DFT results

1. strontium lead lanthanum iodide (Sr2PbLaI3) (space group P4/mmm): r2SCAN+rVV10 average volume per atom 41 Å3/atom
2. magnesium platinum telluride (MgPtTe) (space group F-43m): r²SCAN decomposition energy (negative if stable) 78 meV/atom, N(EF) 0.13 per eV per atom
3. tungsten oxide (WO3) (space group P21/c): HSE calculated minimum direct band gap 3.11 eV [experimental value: WO3 (monoclinic, P21/c): band gap 2.8 eV]
4. rubidium gold chloride (RbAuCl3) (space group C2/m): optB86b-vdW E_form -1.2 eV/atom
5. CaAuSb (space group P63mc): r²SCAN average volume per atom 25 Å3/atom [experimental value: CaAuSb (P63/mmc): volume 23.85 Å³/atom (diffraction)]
6. bismuth niobium oxide (BiNbO4) (space group P-1): r²SCAN crystal density 7.36 g cm⁻³, decomposition energy (negative if stable) 8 meV/atom, cohesive energy per atom 5.64 eV/atom [experimental value: BiNbO4 (phase not stated): density 7.297 g/cm³ (from XRD lattice parameters)]
7. Li-Ni-Ga compound LiNiGa2 (space group Fm-3m): r²SCAN average volume per atom 12 Å3/atom
8. Au1 K3 Po2 (space group R-3c), gap: own, wavelength: 589, thickness: 500: r2SCAN+rVV10 with independent particles and r2SCAN+rVV10's gap, at long wavelengths static refractive index in the independent-particle approximation 2.32, IPA birefringence Δn(0) in the static limit 0.739
9. Ge1 P2 Sr1 (space group I-42d): r²SCAN average volume per atom 24 Å3/atom
10. low-temperature triclinic IrTe2: r2SCAN+rVV10 magnetization M 0.0 μB per atom
11. YScTe3 (space group R3m): optB86b-vdW calculated minimum direct band gap 1.19 eV
12. antiperovskite Sc3InB (space group Pm-3m), compare: mixture: BEEF-vdW against the same mixture formation energy from competing phases (BEEF-vdW) 93 meV/atom
13. Ge1 P1 Pd2 Sr2 (space group P-6m2): r2SCAN+rVV10 average volume per atom 23 Å3/atom
14. sodium tin arsenide (NaSnAs) (space group P63mc): HSE calculated minimum direct band gap 1.24 eV [experimental value: smallest direct gap 0.76 eV (powder, diffuse reflectance)]
15. Br2 Ga3 Sb1 Se2 (space group Imm2): r²SCAN E_form -0.7 eV/atom
16. Ba-La-Pt compound BaLaPt2 (space group P21/m): isotropic Eliashberg theory in r2SCAN Tc obtained from the isotropic Eliashberg equations with the r²SCAN functional 0.0 K
17. lanthanum scandium sulfide (LaScS3) (space group Pnma): r2SCAN+rVV10 magnetization M 0.0 μB per atom
18. strontium cadmium silicide (SrCdSi) (space group P4/nmm): rev-vdW-DF2 magnetization M 0.0 μB per atom
19. tantalum platinum germanide (TaPtGe) (space group Pnma): r²SCAN crystal density 15.55 g cm⁻³, decomposition energy (negative if stable) 93 meV/atom, cohesive energy per atom 6.28 eV/atom, N(EF) 0.45 per eV per atom
20. lithium copper cobalt oxide (Li5Cu3Co2O10) (space group R-3m): r2SCAN+U (remark: the magnetic order is undecided) maximum local magnetic moment 1.02 μB, volume magnetization μ0M 0.14 T, min(E_non-FM) − EFM -8 meV per magnetic atom
21. NaZn2ScO4 (space group P-3m1): HSE E_form -2.2 eV/atom
22. LiBaF3 (space group Pm-3m): r²SCAN high-frequency dielectric constant 2.50, lowest optical phonon frequency 138 cm^-1, ω_max(Γ) with LO–TO splitting 501 cm^-1, frequency ω for in-phase motion of lithium and its periodic copies 390 cm^-1
23. AgCdPS4 (space group I-4): r2SCAN+rVV10 calculated band-gap energy 2.4 eV
24. magnesium hydride (MgH2) (space group Pa-3), temperature: 300, carriers: holes, doping: 19: r²SCAN deformation potential E_def of the valence band 1.5 eV, electronic dielectric constant supplied to AMSET 4.1